With DFT-PBE, we obtain for KZn4AsO3 (P-6m2) a volume of 17 Å³ per atom.
Calculations on K2Na2H4SeS3 (Cm, no. 8) (+2.25% shear strain between [100] and [010]) with DFT-r2SCAN yield a hole mass (harmonic mean over directions) of 0.959 m_e, an energy relative to the unstrained cell of 0.474 meV/atom and a shear stress of 0.321 GPa.
With DFT (LDA), we obtain for rock-salt CrN (Fm-3m) (remark: not the ground state) a density of states within about 0.2 eV of the Fermi level of 0.844 states/eV per atom, a mean Fermi velocity of 3.443 10⁵ m/s, a spin polarisation near the Fermi level of 16.11 %, a shear modulus (Hill average) of 122.0 GPa, a Young's modulus (Hill average) of 327.5 GPa and an elastic constant C12 of 195.2 GPa. As measured, CrN (Fm-3m) has a Young's modulus of 400 GPa (B1-NaCl).
Calculations on Li2SnTeO6 (R3, no. 146) with DFT-PBE (remark: doubtful) yield a hole mass (harmonic mean over directions) of 2.586 m_e.
Calculations on ordered Sn0.1Si0.9 (I-4, no. 82) with GFN1-xTB (tight binding) (remark: without LO-TO splitting) yield a highest zone-center phonon frequency of 459 cm⁻¹.
Calculations on SiC (P6_3/mmc, no. 194) with GFN1-xTB (tight binding) yield an energy relative to the P63mc structure of 846.8 meV/atom.
Calculations on TiTaC (R3m, no. 160) with SevenNet-0 (machine-learned potential) yield a formation energy of -0.7 eV per atom.
With DFT-PBEsol, we obtain for PdNiSi2 (Pmn2_1, no. 31) a volume of 13 Å³ per atom.
Calculations on orthorhombic LiGaS2 with DFT-PBE yield a calculated band gap of 3.0 eV. When it is measured, the band gap is 4.15 eV.
Calculations on w-BN (P6_3mc, no. 186) (+1% uniaxial strain along [1-100]) with DFT-PBEsol yield a volume of 6 Å³ per atom. Experiment gives unstrained BN (F-43m) a volume of 5.91 Å³/atom (diffraction).
Calculations on wurtzite GaP (P6_3mc, no. 186) with RPBE yield a calculated band gap of 1.3 eV. Measurements on GaP (P63mc) find a band gap of 2.19 eV (nanostructure, film, 10 K, photoluminescence excitation).
Calculations on L11 NiCu (R-3m, no. 166) (-3.6% biaxial strain in the (0001) plane) with MACE-MPA-0 (machine-learned potential) yield an energy relative to the unstrained cell of 39.74 meV/atom and a mean in-plane stress, positive in tension of -17.23 GPa.
Calculations on MgSnZn2O4 (Cm, no. 8) (+4.5% uniaxial strain along [001], other dimensions held) with rev-vdW-DF2 yield a mean distance to the nearest neighbour of 2.041 Å, a shortest distance from Sn to its first shell of neighbours of 2.145 Å and a longest distance from Sn to its first shell of neighbours of 2.348 Å.
With DFT-r2SCAN, we obtain for ZrRuN2 (R-3m) a calculated smallest direct gap of 0.948 eV.
Calculations on Mg2Cd2CaZnS6 (Cm) with DFT-PBEsol yield a formation energy of -1.1 eV per atom.
Calculations on NiWSi4 (F222, no. 22) with DFT-PBEsol yield a density of 7.513 g/cm³, a mean distance to the nearest neighbour of 2.537 Å, a lattice constant a of 4.409 Å, a lattice constant b of 7.948 Å, a lattice constant c of 8.953 Å and a mean distance from the Ni site to its 14 nearest neighbours of 2.761 Å.